Calculated properties

r²SCAN predicts that W4MnFeB4 [P4/m] (remark: doubtful: it includes the strain energy of another functional's geometry) has a formation enthalpy of -0.38 eV per atom.

Experiment gives ZrO2 (Fm-3m) a Poisson's ratio of 0.31 (cubic, 298 K). Experiment gives ZrO2 (phase not stated) a longitudinal speed of sound of 7020 m/s (ceramic, sample density 5.70 g/cm3) and a transverse speed of sound of 3660 m/s (ceramic, sample density 5.70 g/cm3). r²SCAN gives cubic ZrO2 [Fm-3m] a VRH Poisson's ratio of 0.304, a polycrystalline longitudinal elastic wave velocity v_l of 8.148 km/s, a polycrystalline shear wave velocity of 4.321 km/s and a Debye temperature from elastic constants of 646.4 K.

MACE-MPA-0 (machine-learned potential) predicts that Ba2SnPbO6 [P4/mmm] has a volume per atom of 15.6 Å³ per atom.

PBEsol predicts that Sc4IrCuAl2 [R-3m] (+1% biaxial strain in the (0001) plane, other dimensions held) has a calculated bandgap of 0.00 eV.

MACE-MPA-0 (machine-learned potential) predicts that Cu2MgHfO4 [P-3m1, No. 164] has a volume per atom of 13.2 Å³ per atom.

LAK gives BaSr2Sn3O9 [P-3m1, No. 164] (remark: doubtful) a directional harmonic mean hole mass ⟨1/m_h*⟩⁻¹ of 1.066 m_0.

PBEsol gives GaAlO3 [Cm] (+1% biaxial strain in the (100) plane) a volume per atom of 10.1 Å³ per atom.

PET-OMat-S (machine-learned potential) gives IrPtNi6Si8 [Pm, No. 6] (biaxial ε_∥ = +1.2%, (001) plane) a ΔE vs. the undeformed cell of 2.841 meV atom⁻¹ and an average in-plane stress (tensile positive) of 2.910 GPa.

PBE predicts that MgPb [Pmma, No. 51] (-1% [010] uniaxial strain) has a DOS near E_F (about ±0.2 eV) of 0.439 states/eV per atom, a mean Fermi speed of 10.63 10⁵ m/s and an axial stress under uniaxial loading (tensile positive) of -0.262 GPa.

PBE predicts that Cs2AgScF6 [Fm-3m, No. 225] (in the Cs2AgGaF6 lattice) has a VRH Poisson's ratio of 0.358, a polycrystalline longitudinal elastic wave velocity v_l of 4.016 km/s, a polycrystalline shear wave velocity of 1.890 km/s and a Debye temperature from elastic constants of 241.8 K.

PBEsol gives InAlSb2 [P-4m2] a C33 of 69.15 GPa, a C44 of 31.56 GPa, a VRH Poisson's ratio of 0.283, an empirically predicted hardness H_V of 3.704 GPa, a polycrystalline longitudinal elastic wave velocity v_l of 4.016 km/s and a polycrystalline shear wave velocity of 2.209 km/s.

MACE-MPA-0 (machine-learned potential) predicts that PbGe3 [Cm, No. 8] has a lowest Γ-point phonon frequency excluding acoustic modes (imaginary reported as negative) of 21.49 1/cm.

PBEsol predicts that Li8PbO6 [R-3, No. 148] has a calculated bandgap of 2.54 eV.

Measurements on unstrained PbCl2 (Pnma) find a volume of 25.91 Å³/atom (diffraction). SevenNet-l3i5 (machine-learned potential) predicts that cotunnite (PbCl2) [Pnma] (+0.8% uniaxial strain along [100]) has a volume per atom of 28.3 Å³ per atom.

PBE+D3(BJ) gives IrPtS2Te2 [Cm, No. 8] a DOS near E_F (about ±0.2 eV) of 0.283 states/eV per atom.

r²SCAN gives K3W4O12 [Im-3m, No. 229] (at p = 4 GPa) a DOS near E_F (about ±0.4 eV) of 0.172 states/eV per atom.

Measurements on GaP (F-43m) find a volume of 20.24 Å³/atom (diffraction). SCAN predicts that GaP has a volume per atom of 20.5 Å³ per atom.

r²SCAN gives AuCuSn2 [P3m1, No. 156] ([0001] axis strained by +2%, remaining dimensions unchanged) a DOS near E_F (about ±0.4 eV) of 0.324 states/eV per atom and an axial stress under uniaxial loading (tensile positive) of 3.204 GPa.

PBE gives Na2InCrO4 [C2/m, No. 12] (biaxial ε_∥ = -0.75%, (001) plane) a lattice parameter along the a axis of 10.93 Å, a b-axis length of 3.128 Å, a lattice constant c of 5.507 Å, a calculated density of 4.945 g/cm³, a mean NN distance of 2.154 Å and a smallest first-neighbour distance of chromium of 2.063 Å.

r2SCAN+rVV10 gives Ag3Cd3Sn2 [Pmm2] (remark: doubtful: it includes the strain energy of another functional's geometry) a formation enthalpy of 0.07 eV per atom.

PBEsol predicts that Rb2TaNbO6 [Pm] (on the lattice of K2TaNbO6) has an effective mass of electrons of 0.43 m_0.

PBE gives BiPd [Cmc21] (+1% biaxial strain in the (001) plane, other dimensions held) a DOS near E_F (about ±0.4 eV) of 0.478 states/eV per atom and an average in-plane stress (tensile positive) of 1.806 GPa.

optB88-vdW predicts that PtPdTe2S2 [Pm] (-1.6% biaxial strain in the (001) plane) has a volume per atom of 22.3 Å³ per atom.

rev-vdW-DF2 gives Ge2SbAsTe5 [P3m1, No. 156] (biaxially strained by +1.6% in the (0001) plane, cell otherwise fixed) a mean NN distance of 2.982 Å, a smallest first-neighbour distance of antimony of 3.023 Å and a maximum first-shell bond length around antimony of 3.201 Å.